Calculated properties

At the PBE+D3(BJ) level, spinel CdIn2O4 (Fd-3m) shows a calculated widest gap near the Fermi level of 0.860 eV and a calculated gap between filled and empty levels of 0.860 eV.

At the PBE+D3(BJ) level, WSTe (#160) shows a formation energy of -0.45 eV/atom.

According to PBEsol, Pb(Al) in TiCo4Al (#216) (on 1 of 4 sublattice sites) (remark: doubtful) has a net spin moment of the cell of 6.082 μB.

According to LDA (VWN), a slab model of the (10-10) surface of CrTe (approx. thickness 10 Å, S instead of the outermost Te) has a density of states within about 0.2 eV of the Fermi level of 0.732 states/eV per atom, a spin polarisation near the Fermi level of 36.88 % and a largest spin moment on one atom of 3.440 μB.

According to MACE-MPA-0+D3(BJ) (machine-learned potential), MnBi2Se2Te2 (#160) has an elastic constant C44 of 23.14 GPa.

According to r²SCAN, Cd(In) (site 4 of 4) in a sheet of In4Se3S (with 6.25% cadmium) (remark: doubtful) has an electron affinity of 5.80 eV.

At the GFN1-xTB (tight binding) level, Ga3Al3P2As4 (P3m1) shows an elastic constant C44 of 24.28 GPa.

At the PBEsol level, a neutral H interstitial in rock-salt ZrN (Fm-3m) (32-atom cell) shows a largest shift of a host atom of 0.126 Å.

According to PBE, W2Mo (010) (#69) (d_slab = 6.8 Å) has a density of states within about 0.2 eV of the Fermi level of 0.908 states/eV per atom.

At the PBEsol level, C(P) (next to 1 Mo, 3 Ta and 2 W) in TaWMoP3 (#8) (with 5.56% carbon) shows a lattice constant a of 8.500 Å, a lattice constant b of 3.221 Å, a lattice constant c of 6.455 Å, a mean distance from the doped site to its 6 nearest neighbours of 2.349 Å and a change in volume per atom of -1.464 %.

At the PBEsol level, α-Sr2VO4 (#139) shows a volume of 12.9 Å³/atom. In the lab, it shows a volume of 13.22 Å³/atom (diffraction).

At the LDA level, AlB2-type ScB2 (11-20) (d_slab = 10.9 Å) (remark: doubtful: it includes the strain energy of another functional's geometry) shows a surface energy of 3.41 J/m2.

According to vdW-DF-C09, a two-dimensional structure of GaS (#166) (1 ML) has a cleavage energy of 0.39 J/m2.

According to vdW-DF-cx, IrPtSi2 (100) (#31) (d_slab = 7.1 Å) has a work function of 5.03 eV.

At the PBE level, Al(As)^0 in zincblende AlAs (supercell of 54 atoms, under aluminum-rich conditions) (remark: doubtful) shows a formation energy of 2.56 eV.

At the revPBE level, Fe(Co) in MoCoNiSi3 (#160) (with 25% iron) (remark: doubtful: the average over energy may be far from the value at the Fermi level itself, and can even change the other way) shows a density of states within about 0.4 eV of the Fermi level of 0.505 states/eV per atom.